* Pd$_2$RhAl (P4/mmm): RPA@PBEsol (remark: doubtful: it includes the strain energy of another functional's geometry) E$_f$ -0.5 eV per atom
* ZnTl$_2$SiSe$_4$ (I-42m): DFT-HSE06 E$_f$ -0.6 eV per atom
* AgAl$_4$ (R-3m): SevenNet-l3i5 (machine-learned potential) E$_f$ 0.0 eV per atom
* YMnPb (P63/mmc): r2SCAN+rVV10 E$_f$ -0.4 eV per atom
* CdP$_2$ (P6$_3$/mmc): MACE-MPA-0 (machine-learned potential) (remark: doubtful: it relaxed to a cell whose proportions differ from the given one's by over 8%) E$_f$ 0.1 eV per atom
* Ba$_2$AuIn$_3$ (Cm): DFT-PBEsol E$_f$ -0.6 eV per atom
* Au$_3$Pd (P6$_3$/mmc): DFT-r2SCAN E$_f$ -0.1 eV per atom; vs experiment: Au3Pd (alloy, Fm-3m): formation enthalpy -32 kJ/mol, or -0.082 eV/atom (298 K, direct reaction calorimetry)
* Hf$_4$Ge$_4$Se$_3$S (I4mm): DFT (LDA) E$_f$ -1.1 eV per atom
* YTaAs (I4/mmm): MS-B86bl E$_f$ -0.9 eV per atom
* Sr$_2$Ca$_4$TeSe$_5$ (C2): AM05 (remark: doubtful: it includes the strain energy of another functional's geometry) E$_f$ -1.9 eV per atom
* Ti$_2$RhAl$_3$ (P3m1): DFT-r2SCAN E$_f$ -0.3 eV per atom
* KAsTe$_2$ (R3m): PBEsol+D3(BJ) E$_f$ -0.4 eV per atom
* NbNi$_2$ (Fd-3m): RPA@r2SCAN E$_f$ -0.1 eV per atom
* V$_2$Ru$_3$Zn (P4/mmm): PET-MAD-S 1.6 (machine-learned potential) E$_f$ -0.4 eV per atom
* HfZr$_2$TiN$_4$ (P-6m2): DFT (LDA) E$_f$ -2.1 eV per atom
* Cs$_2$SnP$_2$ (Ibam): DFT (LDA) E$_f$ -0.4 eV per atom